DFT results

Crystal	Symmetry	System	experiment	Method	Remark	Result
Pb2Ge2Se3Te3	Cm	on the lattice of Pb2Si2Se3Te3	-	r2SCAN+rVV10	-	mean density of states in a window of roughly ±0.2 eV centred on EF 0.449 states/eV per atom
SnSi4Ge5	Cm	-	-	SevenNet-l3i5 (machine-learned potential)	-	frequency of the lowest Γ-point optical mode (negative values denote imaginary frequencies) 61.78 cm-1
Pb4SnGe5	I-4	-	-	r²SCAN	-	lattice parameter along the a axis 9.955 angstrom; lattice parameter c 6.308 angstrom; calculated density 6.963 g/cm³; nearest-neighbor distance averaged over all atoms 2.704 angstrom
ZrHf	P-6m2	-	-	r²SCAN	-	V/N 22.9 Å^3/atom
Al2KRbCl8	Cmmm	-	-	GGA-PBEsol	-	CBM effective mass 0.48 mₑ
ScB5N6	R32	-	-	PBE+D3(BJ)	-	V/N 9.5 Å^3/atom
AlGaInN3	P3m1	-	-	GGA-PBE	doubtful	average ε∞ 7.225; long-wavelength refractive index n∞ averaged over polarisation directions 2.688
CsCl-type WTa	-	-	-	MACE-MPA-0 (machine-learned potential)	-	GH 94.44 GPa; E_VRH 255.9 GPa; C11 469.6 GPa; C12 206.8 GPa; C44 75.51 GPa; Poisson's ratio νH in the Hill approximation 0.355
hcp Cd	P63/mmc	-4.5% biaxial strain in the (0001) plane	unstrained Cd (P63/mmc): volume = 21.59 Å³/atom (diffraction)	GGA-PBEsol	-	V/N 19.8 Å^3/atom
BiAgPd2	Fm-3m	-	-	GGA-PBEsol	-	bulk elastic modulus 133 GPa
Ba4PbTi5O15	P4/mmm	-0.5% uniaxial strain along [110]	-	GGA-PBE	-	strain energy 0.321 meV per atom; uniaxial stress σ (positive in tension) -1.330 GPa
AlYO3	R-3	-	AlYO3 (P63/mmc): volume = 12.34 Å³/atom (diffraction)	SevenNet-0 (machine-learned potential)	-	V/N 11.6 Å^3/atom
Bi2MnS4	-	atomically thin sheet	-	GGA-PBE	-	valence band maximum below the vacuum level 5.65 eV
NiRu5	P-6m2	-	-	MACE-MPA-0 (machine-learned potential)	-	frequency of the lowest Γ-point optical mode (negative values denote imaginary frequencies) 81.60 cm-1
LiBS2	P3m1	+1% uniaxial strain along [0001]	-	LDA	-	CBM effective mass 0.39 mₑ
Al2LaCsGe2	Pmm2	-1.2% biaxial strain in the (001) plane	-	SevenNet-0 (machine-learned potential)	-	V/N 27.0 Å^3/atom
paraelectric SnPS3	-	+1.5% biaxial strain in the (001) plane	-	GGA-PBEsol	-	calculated direct band gap 1.850 eV
Co4Y3LaSi4	P4mm	-	-	GGA-PBE	-	net magnetic moment μ 0.10 μ_B/atom
Ti2CaSrO6	I-42m	-	-	GGA-PBEsol	doubtful	CBM effective mass 0.82 mₑ
zinc-blende SnC	F-43m	-	-	LDA	-	V/N 15.5 Å^3/atom
BaF2	Fm-3m	on the lattice of SrF2	unstrained BaF2 (fluorite, Fm-3m): highest zone-centre phonon = 240.9 cm⁻¹ (single crystal, 300 K, Raman spectroscopy)	r2SCAN+rVV10	without LO-TO splitting	ω_max(Γ) 362 cm-1
Ge4SSeTe2	P1	-	-	r2SCANh	doubtful: it includes the strain energy of another functional's geometry	relative energy taking the Pm atomic ordering with 33% unlike-species pairs as zero 2.159 meV per atom
CuAl2-type NiZr2	-	-	formation enthalpy = -93.61 kJ/mol (298 K, direct synthesis calorimetry)	r2SCAN+rVV10	doubtful: it includes the strain energy of another functional's geometry	formation enthalpy -0.32 eV per atom
AlB3N3P	Cm	-	-	PET-OMat-S (machine-learned potential)	-	frequency of the lowest Γ-point optical mode (negative values denote imaginary frequencies) 150.3 cm-1